Calculated properties

Q: What does GGA-PBEsol give for Y2Ru3Pt (R-3m)?
A: The enthalpy of formation is -0.5 eV atom⁻¹.

Q: What does r²SCAN+D3(BJ) give for V2MoPd (P4/nmm)?
A: The DOS within ~0.2 eV of EF is 0.689 states/eV per atom.

Task: estimate the HSE06 result for MnIrCo4 (F-43m).
Answer: calculated band gap 0.0 eV

Task: estimate the r²SCAN result for AgAuCuSbTe4 (P222).
Answer: lowest optical phonon frequency at Γ (imaginary shown as negative) 28.66 cm^-1

Task: estimate the PET-OMAD-S (machine-learned potential) result for Ta2VCN2 (Pm) (remark: without LO-TO splitting).
Answer: ω_max(Γ) 747 cm^-1

Q: What does r²SCAN give for MgZn5S3Se3 (P3m1) (+1.2% biaxial strain in the (0001) plane) (remark: without LO-TO splitting)?
A: The ω_max(Γ) is 358 cm^-1.

Q: What does LDA give for HfVAl6 (P4/mmm)?
A: The V/N is 15 A^3/atom.

Task: estimate the rev-vdW-DF2 result for 3R-MoS2 (R3m) (+2% uniaxial strain along [0001]) (remark: without LO-TO splitting).
Answer: ω_max(Γ) 457 cm^-1
Experiment gives unstrained MoS2 (P63/mmc) a highest zone-centre phonon of 470 cm⁻¹ (300 K, infrared reflectivity).

Task: estimate the HISS result for CoNiCuSn2 (P3m1) (+1% biaxial strain in the (11-20) plane).
Answer: V/N 15 A^3/atom

Q: What does DD-r²SCANH give for YNbO4 (Cmc21) (on the lattice of LaNbO4)?
A: The calculated band gap is 5.1 eV.
In the lab, unstrained YNbO4 (C2/c) shows an optical gap of 4.1 eV (absorbance spectrum).

Task: estimate the HSE12s result for GeSi5 (I-4m2) (-1% uniaxial strain along [110]).
Answer: calculated direct band gap 1.134 eV

Task: estimate the SCAN0 result for Rb4SiCN4 (C2/m).
Answer: calculated direct band gap 3.173 eV

Task: estimate the r²SCAN result for Ag2ZnF4 (I-4) (remark: doubtful).
Answer: hole eff. mass (directional harmonic avg.) 5.828 mₑ

Q: What does GGA-PBEsol give for FrOsF6 (R-3) (remark: without LO-TO splitting)?
A: The ω_max(Γ) is 663 cm^-1.

Task: estimate the r²SCAN result for SrSe3 (P-421m) (on the lattice of SrS3).
Answer: calculated direct band gap 1.444 eV

Q: What does optB88-vdW give for W3Si4 (I4/mmm) (+1.12% shear strain between [110] and [001])?
A: The DOS within ~0.2 eV of EF is 0.180 states/eV per atom.

Q: What does r²SCAN give for alpha-B (at 5 GPa)?
A: The unit cell dimension a is 4.862 Å, the unit-cell edge length c is 12.43 Å, the ρ is 2.539 g/cm^3, the average distance from each atom to its closest neighbor is 1.711 Å, the shortest bond length from B to its first coordination sphere is 1.655 Å and the d_max from B to its first coordination shell is 1.989 Å.
When B (phase not stated) at ambient pressure is measured, the density is 2460 kg/m³ (298 K). When B (α-rhombohedral, R-3m) at ambient pressure is measured, a = 4.91, c = 12.57 Å.

Task: estimate the HSE06 result for MnFeB2 (Amm2).
Answer: compression modulus 201 GPa

Q: What does HSE06 give for SnMoSe4 (Cm) (remark: doubtful: it includes the strain energy of another functional's geometry)?
A: The enthalpy of formation is -0.2 eV atom⁻¹.

Task: estimate the HSE12+SOC result for Ta3Mo (P4/nmm).
Answer: calculated band gap 0.0 eV

Q: What does r²SCAN give for Mg5CdO6 (P-3m1)?
A: The ρ is 4.605 g/cm^3, the average distance from each atom to its closest neighbor is 2.130 Å, the unit cell dimension a is 3.024 Å, the unit-cell edge length c is 15.02 Å and the mean Cd-site bond distance (CN = 6) is 2.315 Å.

Q: What does HSE06 give for YBS3 (C2/m) (+1.5% biaxial strain in the (001) plane) (remark: without LO-TO splitting)?
A: The ω_max(Γ) is 695 cm^-1.

Q: What does GGA-PBEsol give for NaHfS2 (R-3m) (remark: without LO-TO splitting)?
A: The ω_max(Γ) is 331 cm^-1.

Q: What does PET-OMAD-S (machine-learned potential) give for MgCdZn2S4 (P-42m) (+1% biaxial strain in the (001) plane)?
A: The energy difference ΔE with respect to the unstrained lattice is 0.876 meV per atom and the half-trace of the in-plane stress tensor (compression negative) is 0.655 GPa.